Simulation summary

TiCu₂Rb₂S₄ [No. 132] was studied in HSE06, where its theoretical band gap equals 2.61 eV. Measurements on it find a band gap of 2.19 eV (optical absorption).
Within HSE06, ZnCuRbS₂ [No. 119] is found to have a theoretical band gap of 2.57 eV.
fergusonite NbLuO₄ [No. 15] was studied in HSE06, where its theoretical band gap equals 5.22 eV.
ZnSi(OH)6 [P1] was studied in r2SCAN+rVV10, where its theoretical band gap equals 5.27 eV.
NbRhBa₂O₆ [No. 187] was studied in r2SCAN, where its theoretical band gap equals 2.24 eV.
Within r2SCAN, Ba₂Sb [No. 129] is found to have a theoretical band gap of 0.26 eV.
BeSiP₂ [No. 33] was studied in HSE06, where its theoretical band gap equals 1.88 eV.
Within HSE06, YO₂H₂F [No. 2] is found to have a theoretical band gap of 7.02 eV.